Within v2-sregTM, HfCu2 in I4/mmm is found to have a density of states within about 0.2 eV of the Fermi level of 0.485 states/eV per atom and a mean Fermi velocity of 2.779 10⁵ m/s.
Within PET-OMat-S (machine-learned potential), orthorhombic Ir<sub>4</sub>CuNi<sub>3</sub> in Fmm2 is found to have a transverse speed of sound in a polycrystal of 2.424 km/s and an elastic Debye temperature of 344.3 K.
Within r²SCAN+SOC, the (110) surface of Ca2BiAs in P4/mmm (5.0 Å film) is found to have a surface energy of 0.46 J/m2.
orthorhombic Ba<sub>4</sub>Y<sub>4</sub>SbAs<sub>3</sub> in Amm2 was studied in MACE-MPA-0 (machine-learned potential), where its bulk modulus equals 25 GPa.
Within optB88-vdW, a Cd<sub>Sb</sub> center in tetragonal Sc<sub>4</sub>BiSb<sub>2</sub> in I-42d (1 in every 8 substituted) is found to have a density of states within about 0.4 eV of the Fermi level of 0.995 states/eV per atom.
A K<sub>Y</sub> center (site 2 of 4) in rhombohedral Ba<sub>3</sub>Y<sub>4</sub>O<sub>9</sub> in R3 (1 in every 8 substituted) was studied in DFT-PBEsol, where its net spin moment of the cell equals 2 μB and its largest spin moment on one atom equals 0.512 μB.
orthorhombic CaCu<sub>2</sub>In in Pmma was studied in PET-OMat-S (machine-learned potential), where its lowest optical phonon at the zone centre (negative if imaginary) equals 66.92 cm⁻¹.
A Ge<sub>P</sub><sup>×</sup> center in tetragonal Ca<sub>2</sub>Co<sub>4</sub>Ge<sub>3</sub>P in P4mm (40-atom cell, chemical potentials of the pure elements) was studied in DFT-PBEsol, where its formation energy equals 1.10 eV.
hexagonal Nb<sub>2</sub>GaN in P6<sub>3</sub>/mmc was studied in PET-OMAD-S (machine-learned potential), where its lowest optical phonon at the zone centre (negative if imaginary) equals 80.69 cm⁻¹.
A V<sub>Mn</sub><sup>×</sup> center in tetragonal BaYMn<sub>4</sub>P<sub>4</sub> in P4/mmm (40-atom cell, chemical potentials of the pure elements) was studied in DFT-PBEsol, where its formation energy equals 1.38 eV.
A (0 0 1)-oriented surface of rock-salt indium(II) selenide in Fm-3m (14.5 Å thick) was studied in DFT-r2SCAN, where its work function equals 4.26 eV. Experimentally, InSe (R3m) has a work function of 4.5 eV ((001) face, XPS secondary-electron cutoff).
A (0 0 1)-oriented surface of monoclinic Nb<sub>2</sub>Te in C2/m (9.5 Å thick) was studied in DFT-HSE06, where its density of states within about 0.2 eV of the Fermi level equals 0.248 states/eV per atom.